Computed values

- ordered Ge1.5Si1.5N4 [C2, no. 5], -1.2% axial strain in the [001] direction: DFT (LDA) volume per atom 10.2 A^3/atom
- Sc2InN3 [P-3m1], at 4.5 GPa: MS2 volume per atom 11.6 A^3/atom
- ordered Sn0.5Ge0.5C7 [P-42m, no. 111]: GFN1-xTB (tight binding) volume per atom 7.3 A^3/atom
- Pt2SnSi [Pmn21], -2% biaxial strain in the (001) plane: DFT-r2SCAN volume per atom 17.0 A^3/atom
- BaSrTi2O6 [P4/mmm], +0.5% uniaxial strain along [001]: rigid-ion Morse (force field) volume per atom 12.5 A^3/atom
- Cd5HgSe3Te3 [Cm, no. 8], -0.5% axial strain in the [100] direction: DFT-PBEsol volume per atom 31.2 A^3/atom
- HfN [P6_3/mmc, no. 194]: DFT-PBE volume per atom 12.1 A^3/atom [measured: HfN (Fm-3m): volume = 11.53 Å³/atom (diffraction)]
- CaZn2 [P6/mmm, no. 191]: MACE-MPA-0 (machine-learned potential) volume per atom 22.1 A^3/atom
- Ag4CuInSn2 [Pm, no. 6], (010) in-plane biaxial strain of -2%: PET-OMat-S (machine-learned potential) volume per atom 19.7 A^3/atom
- RuCo5 [P2/m], -0.5% uniaxial strain along [010]: SevenNet-0 (machine-learned potential) volume per atom 11.3 A^3/atom
- ordered CdS0.75Te0.25 [Cm, no. 8], at 4 GPa: Stillinger-Weber (force field) volume per atom 25.3 A^3/atom
- W3Ge2Si4 [Cm, no. 8], (001) in-plane biaxial strain of +2.25%: DFT-PBE volume per atom 14.7 A^3/atom
- graphite (C) [P63/mmc], +3% biaxial strain in the (0001) plane: rVV10 volume per atom 9.5 A^3/atom [measured: unstrained C (P63/mmc): volume = 8.82 Å³/atom (diffraction)]
- orthorhombic NiGe [Pnma]: PET-OMat-S (machine-learned potential) volume per atom 13.6 A^3/atom [measured: volume = 13.40 Å³/atom (diffraction)]
- B3V3N8 [Pm, no. 6]: DFT-PBE volume per atom 9.8 A^3/atom
- RuRh3Co2 [C2/m, no. 12], (001) in-plane biaxial strain of +1.2%: DFT-PBEsol volume per atom 12.7 A^3/atom
- Al3P2As [P3m1, no. 156], (0001) in-plane biaxial strain of -1.2%: PW91 volume per atom 21.3 A^3/atom
- ordered CsI0.5Br0.5 [Fm-3m, no. 225], (001) in-plane biaxial strain of -1.6%: DFT-PBE volume per atom 46.4 A^3/atom
- Rb4CuPBr3 [P-6m2, no. 187]: DFT-PBE volume per atom 42.3 A^3/atom
- NiAs-type PtSb: DFT-PBE volume per atom 21.4 A^3/atom [measured: volume = 20.20 Å³/atom (diffraction)]
- Y3ScO6 [R3]: DFT (LDA) volume per atom 13.2 A^3/atom
- TaFe2 [P6_3/mmc, no. 194]: PET-OMat-S (machine-learned potential) volume per atom 12.9 A^3/atom
- C15 TiCo2 [Fd-3m, no. 227]: DFT-PBEsol volume per atom 11.7 A^3/atom [measured: volume = 12.55 Å³/atom (diffraction)]
- Ni3BAs [Cmcm]: DFT-PBE volume per atom 11.2 A^3/atom